DFT results

LiMnO4·3H2O in P63mc by DFT (r2SCAN) => formation energy from the elements -1.24 eV per atom
(011)-oriented LaNiGe3 surface in Cmmm, no spin by DFT (r2SCAN) => E_vac − E_F 3.56 eV
Te2Br2Cl2 in P1 by r²SCAN+rVV10 => bulk modulus B 14 GPa
Heusler Co2ZrSn in Fm-3m by DFT (r2SCAN) => computed band gap E_g 0.00 eV
PbMgGa2N4 in I-42m by r²SCANh => computed smallest direct gap 1.54 eV, mass density 6.84 g cm⁻³, decomposition energy (negative if stable) 242 meV atom⁻¹
Ho(TeO3)Cl in Pnma by hybrid DFT (HSE06) (remark: 4f levels left out) => computed band gap E_g 5.16 eV
MgMnO3 in R-3, (10-17) surface by r²SCAN+U => surface energy σ 1.38 J/m^2
Fe4CoSiB2 in I4/mcm by DFT (r2SCAN) => maximum local magnetic moment 2.27 Bohr magnetons, magnetization 1.52 T, abs((N_↑ − N_↓)/(N_↑ + N_↓)) at E_F 54 %, FM stabilisation energy against the most favourable competing order 17 meV per magnetic atom; vs expt.: Fe4CoSiB2 (alloy, tetragonal Cr5B3 type, I4/mcm): saturation moment per atom 0.905 μB (5 K, SQUID magnetometry)
Ca2MgO3 in P-3m1 by diffusion Monte Carlo on cohesion (with LDA's fixed nodes) => atomisation energy per atom calculated with diffusion QMC 5.28 eV per atom
Ba3P4 in Fdd2 by diffusion Monte Carlo on cohesion (with LDA's fixed nodes, against r²SCAN) => DMC correction to E_coh -0.16 eV per atom
Ba3Nb4O12 in Im-3m by the RPA on formation and cohesion (on r²SCAN's orbitals) => atomisation energy per atom within the random phase approximation (RPA) 6.33 eV per atom, RPA formation energy -3.03 eV per atom
zinc-blende gallium monoarsenide in F-43m by DFT (r2SCAN) => bulk modulus B 72 GPa; vs expt.: bulk modulus 75 GPa (cubic)
Mn2Fe3Al4 in C2/m by DFT (r2SCAN) => formation energy from the elements -0.17 eV per atom
Cu5O2(AsO4)2 in P-1 by r²SCAN+U+rVV10 => magnetic moment per atom 0.00 μB/atom
KAlTe2 in I4/mcm by hybrid DFT (HSE06) => computed band gap E_g 2.48 eV
cubic perovskite potassium zinc trifluoride by G0W0 for the filled bands (from r²SCAN, with r²SCAN's spin-orbit coupling) => computed G0W0 band gap 8.35 eV, computed difference between the band gap and the upper valence bandwidth, E_g − W_v (G0W0) 2.31 eV, upper valence bandwidth (G₀W₀) 6.04 eV, computed G0W0 band gap minus the depth of the outermost core band below the VBM -3.50 eV, E_VBM − E_core for the outermost core band (G0W0) 11.85 eV, width of the forbidden region directly above the outer core band 5.81 eV
HfTaRe in P4/nmm by DFT (r2SCAN) => mean atomic volume 18.0 Å³ per atom
TmNiI in P-3m1 by r²SCAN+rVV10 => mean atomic volume 25.6 Å³ per atom
SnIrO4 in Cmmm by DFT (r2SCAN) => mass density 9.04 g cm⁻³, decomposition energy (negative if stable) 94 meV atom⁻¹, energy of cohesion 4.94 eV per atom, electronic DOS g(E_F) 0.14 per eV per atom
Hg3Al2Se6 in R3 by DFT (r2SCAN) => magnetic moment per atom 0.00 μB/atom
NbRuBe4 in F-43m by DFT (r2SCAN) => bulk modulus B 197 GPa
P3N3Br3F3 in Cmc2_1 by the RPA on formation and cohesion (on r²SCAN's orbitals) => atomisation energy per atom within the random phase approximation (RPA) 3.52 eV per atom, RPA formation energy -1.02 eV per atom
A15 V3Ge in Pm-3n by PBEsol, Reuss's bound at 300 K => PBEsol-calculated K_Reuss at room temperature 194.8 GPa; vs expt.: bulk modulus 176.7 GPa (A15, 4 K, adiabatic)
Sm2FeGe4 in Amm2, double counting: fixed, bands: pbesol, kelvin: 600 by PBEsol+DMFT at 600 K with a fixed double counting, paramagnetic (remark: 4f levels left out; 4f moments left out) => DMFT-calculated electronic gap of the paramagnet 0.0 eV, DFT+DMFT mass enhancement factor 1.42, linear specific-heat coefficient γ (DMFT, per f.u.) 20.2 mJ/(mol K²), maximum persistent local magnetic moment along one axis in the paramagnetic state (DMFT) 0.63 Bohr magnetons, largest unscreened (instantaneous) local moment along one axis within DMFT 1.789 Bohr magnetons